First-principles data

With PBE, we obtain for Ge1 O8 Sn3 (Immm) an a-axis lattice constant of 6.320 Å, a length of lattice vector b of 6.714 Å, a length of lattice vector c of 6.732 Å, a mass density of 6.473 g cm⁻³ and a mean nearest-neighbor separation of 1.992 Å.

Calculations on Cs1 Lu1 O6 Ti2 (Amm2) (under 4.5 GPa) with r2SCAN yield an a-axis lattice constant of 7.649 Å, a length of lattice vector b of 5.608 Å, a length of lattice vector c of 5.700 Å, a mass density of 6.786 g cm⁻³, a mean nearest-neighbor separation of 2.007 Å and a minimum first-shell distance around Cs of 2.804 Å.

With r2SCAN, we obtain for Ca1 P4 Pd4 Zr1 (C2/m) (biaxially strained by +0.5% in the (100) plane) an a-axis lattice constant of 10.65 Å, a length of lattice vector b of 4.027 Å, a length of lattice vector c of 8.127 Å, a mass density of 7.012 g cm⁻³, a mean nearest-neighbor separation of 2.435 Å and a minimum first-shell distance around Ca of 3.099 Å.

With PBEsol, we obtain for Al1 Bi1 O6 Pb2 (Fm-3m) (under 4 GPa) an a-axis lattice constant of 7.922 Å, a mass density of 9.970 g cm⁻³ and a mean nearest-neighbor separation of 2.091 Å.

Calculations on SrCa3Hg2Sn2 (P-4m2) (-1.5% uniaxial strain along [001]) with PBE yield an a-axis lattice constant of 5.550 Å, a length of lattice vector c of 7.617 Å, a mass density of 5.991 g cm⁻³, a mean nearest-neighbor separation of 3.341 Å, a minimum first-shell distance around Sn of 3.323 Å and a maximum distance from Sn to its first-shell neighbors of 3.974 Å.

With PBE, we obtain for InCu3O2 (P2) (+1.2% biaxial strain in the (001) plane) an a-axis lattice constant of 4.743 Å, a length of lattice vector b of 4.437 Å, a length of lattice vector c of 9.448 Å, a mass density of 5.761 g cm⁻³, a mean nearest-neighbor separation of 1.947 Å and a minimum first-shell distance around O of 1.843 Å.

Calculations on C1 In2 K1 P1 (P4mm) (biaxially strained by -2.25% in the (110) plane) with r2SCAN yield an a-axis lattice constant of 4.273 Å, a length of lattice vector c of 6.748 Å, a mass density of 4.203 g cm⁻³, a mean nearest-neighbor separation of 2.475 Å, a minimum first-shell distance around P of 2.695 Å and a maximum distance from P to its first-shell neighbors of 2.695 Å.

With PBE, we obtain for K1 Mg1 Sb1 (P4/nmm) an a-axis lattice constant of 4.842 Å, a length of lattice vector c of 8.342 Å, a mass density of 3.145 g cm⁻³, a mean nearest-neighbor separation of 3.178 Å, a minimum first-shell distance around K of 3.644 Å and a maximum distance from K to its first-shell neighbors of 3.797 Å. Measurements on it find a = 4.812, c = 8.202 Å.

With PBEsol, we obtain for an atomically thin sheet of Cr1 Ge2 Te6 W1 an a-axis lattice constant of 6.799 Å, a mean nearest-neighbor separation of 2.600 Å and a thickness d from the bottommost to the topmost atom of 3.433 Å.

Calculations on HfTiN (Pmn21) (+1.2% biaxial strain in the (010) plane) with PBEsol yield an a-axis lattice constant of 3.156 Å, a length of lattice vector b of 5.073 Å, a length of lattice vector c of 5.129 Å, a mass density of 9.723 g cm⁻³, a mean nearest-neighbor separation of 2.122 Å and a minimum first-shell distance around Hf of 2.192 Å.

Calculations on Ag1 O3 Ru1 (Fd-3m) (+1% [111] uniaxial strain) with LDA yield an a-axis lattice constant of 9.901 Å, a mass density of 7.033 g cm⁻³, a mean nearest-neighbor separation of 2.012 Å, a minimum first-shell distance around Ru of 1.899 Å, a maximum distance from Ru to its first-shell neighbors of 1.911 Å and an average transverse strain of -0.284 %.

With PBEsol, we obtain for Ba1 Mn1 O3 (P6_3mc) (biaxially strained by +0.75% in the (0001) plane) an a-axis lattice constant of 5.683 Å, a length of lattice vector c of 4.862 Å, a mass density of 5.868 g cm⁻³, a mean nearest-neighbor separation of 2.085 Å, a minimum first-shell distance around Ba of 2.839 Å and a maximum distance from Ba to its first-shell neighbors of 3.590 Å. Experiment gives unstrained Ba1 Mn1 O3 (α, BaNiO3 type, P63mc) a = 5.672 Å (X-ray diffraction) and a density of 6.06 g/cm³ (pycnometry).